Computed values

| Crystal | Symmetry | System | observed | Functional | Result |
|---|---|---|---|---|---|
| PbNi$_3$SnS$_2$ | #166 | +2.4% biaxial strain parallel to (0001) | - | RPBE | volume 18.7 Å³ per atom |
| CsSr$_4$ | #166 | - | - | DFT-r2SCAN | volume 63.1 Å³ per atom |
| GaNbZr$_2$H$_6$ | #38 | under an applied pressure of 1.5 GPa | - | rVV10 | volume 10.6 Å³ per atom |
| cubic perovskite BaTiO$_3$ | - | uniaxial [111] strain of +3% | unstrained BaTiO3 (Pm-3m): band gap 3.41 eV (thermal gap from high-temperature equilibrium conductivity (above 600 C), conductivity minimum vs PO2) | DFT-PBE | computed smallest direct gap 1.786 eV |
| Sb2S3 | - | sheet, -1.6% uniaxial strain along a shortest lattice vector | - | DFT-PBE | energy relative to the unstrained cell 1.787 meV/atom; uniaxial stress, positive in tension -1.183 N/m |
| CuGaPCl | #24 | -1.5% biaxial strain parallel to (001) | - | PET-OMAD-S (machine-learned potential) | energy relative to the unstrained cell 2.320 meV/atom; mean in-plane stress, positive in tension -1.161 GPa |
| YSc$_2$InN$_4$ | #8 | - | - | PET-OMAD-S (machine-learned potential) | formation energy -1.43 eV per atom |
| PbBi | #187 | - | - | DFT-PBEsol | density 11.47 g/cm³; mean distance to the nearest neighbour 3.417 Å; lattice constant a 3.417 Å; lattice constant c 5.958 Å; shortest distance from Pb to another atom 3.417 Å |
| wurtzite BAs | #186 | +1% biaxial strain parallel to (0001) | unstrained BAs (F-43m): volume 13.63 Å³/atom (diffraction) | DFT-PBE | volume 14.2 Å³ per atom |
| ordered Hf$_{0.5}$Ti$_{0.5}$O$_2$ | #14 | - | - | SevenNet-l3i5 (machine-learned potential) | volume 11.7 Å³ per atom |
| C | - | freestanding sheet, biaxially strained in plane by -1.5% | - | DFT-PBE | energy relative to the unstrained cell 15.89 meV/atom; mean in-plane stress, positive in tension -6.651 N/m |
| Cs$_2$SnI$_6$ | #225 | uniaxial [111] strain of +2% | - | DFT-PBE | energy relative to the unstrained cell 0.599 meV/atom; uniaxial stress, positive in tension 0.202 GPa |